Calculated properties

DFT (PBE) gives a two-dimensional structure of MoS₂Se₂W (uniaxially strained by +1.6% along a shortest lattice vector) an in-plane transverse strain of -0.356 %.
DFT (PBEsol) gives Co₂MoTa (Cmmm) a longest center-to-vertex distance in the Ta coordination polyhedron of 2.693 Å.
DFT (PBE) predicts that Heusler MnNi2Ge (Fm-3m) has a cell volume per atom of 12.3 Å³/atom.
rev-vdW-DF2 predicts that Li2TaNbS6 (Pmc21) has a cell volume per atom of 19.8 Å³/atom.
DFT (PBEsol) predicts that InGaAlAs3 (Imm2) has a hole effective mass (harmonic mean over directions) of 0.085 m_0.
DFT-LDA gives AsCuLi₂ (Fm3̄m) a density of 5.106 g/cm^3, an average nearest-neighbor distance of 2.525 Å, a lattice parameter a of 5.830 Å and an average distance from the Cu site to its 8 nearest neighbors of 2.525 Å.
DFT (PBEsol) predicts that BClN₂Zr (I4̄m2) has a frequency of the lowest Γ-point optical mode (negative values denote imaginary frequencies) of 166.9 cm-1, a direction-averaged optical dielectric constant of 6.596, an orientationally averaged refractive index in the long-wavelength limit of 2.568 and a birefringence (ne − no) of 0.030.
r2SCAN meta-GGA predicts that AlN₂Sc (Cm) (biaxially strained by -1% in the (010) plane) has a CBM effective mass of 1.19 m_0.
HSE06 hybrid DFT predicts that GaIn₂N₄Sc (P3m1) (biaxially strained by +2.4% in the (0001) plane) has a theoretical direct band gap of 1.736 eV.
PBE+D3 gives InAl2Sb3 (P3m1) a theoretical band gap of 0.62 eV.
DFT (PBEsol) gives LaO₄RbTi (I4mm) (remark: doubtful) a CBM effective mass of 0.95 m_0.
DFT (PBE) predicts that CdSb (P6₃/mmc) has a density of 6.957 g/cm^3, an average nearest-neighbor distance of 3.058 Å, a lattice parameter a of 4.598 Å, a lattice parameter c of 6.106 Å and a d_min(Cd–any atom) of 3.053 Å. When CdSb (Pbca) is measured, the density is 6.92 g/cm³ (300 K).
HSE06@PBE predicts that a two-dimensional structure of PtS₂ has an electron affinity (EA) of 4.43 eV.
PBE+U gives AuO₂V (Ama2) a heat of formation of -1.70 eV per atom.
DFT (PBEsol) predicts that Li2CoTiO4 (P2/m) has a heat of formation of -2.17 eV per atom.
revPBE gives CoPtGe2 (P21) (remark: doubtful: it includes the strain energy of another functional's geometry) a heat of formation of -0.11 eV per atom.
HSE06@PBE predicts that Al3As2Sb (Imm2) (+1% uniaxial strain along [010]) has a theoretical direct band gap of 1.649 eV.
GFN1-xTB (tight binding) gives MoSeS (P-3m1) (-1.5% uniaxial strain along [11-20], other dimensions held) (remark: doubtful: it relaxed to a cell whose proportions differ from the given one's by over 8%) a theoretical band gap of 0.57 eV. Measurements on MoSeS (P3m1) find a band gap of 1.96 eV (film, 1 layer, 13 K, scanning tunnelling spectroscopy).
HSE06@PBE gives Mo₄S₃Te₅ (Cm) (uniaxial strain ε = -2.25% along [100]) (remark: doubtful) a theoretical band gap of 0.64 eV.
r²SCAN+rVV10 gives Na2CoSnO4 (C2/m) (+2% biaxial strain in the (001) plane, other dimensions held) a highest spin magnetic moment among all atomic sites of 2.584 μB.
MACE-MPA-0 (machine-learned potential) predicts that Cd₂O₄Sn (Pbam) has a cell volume per atom of 13.2 Å³/atom. Experiment gives Cd2O4Sn (Pbam) a volume of 12.51 Å³/atom (diffraction).
MACE-MPA-0 (machine-learned potential) predicts that As₂Ga₅P₃ (R3m) has a GH of 40.21 GPa, an E_VRH of 102.5 GPa, an elastic modulus C11 of 134.9 GPa, an elastic modulus C12 of 49.45 GPa, an elastic modulus C13 of 42.14 GPa and an elastic modulus C33 of 143.7 GPa.
PET-OMAD-S+D3(BJ) (machine-learned potential) gives N₃Sc₂Y (P3̄m1) a cell volume per atom of 11.9 Å³/atom.
DFT (PBEsol) gives O₉Pb₃SnTi₂ (Pm) (biaxially strained by +0.75% in the (001) plane) a theoretical band gap of 2.16 eV.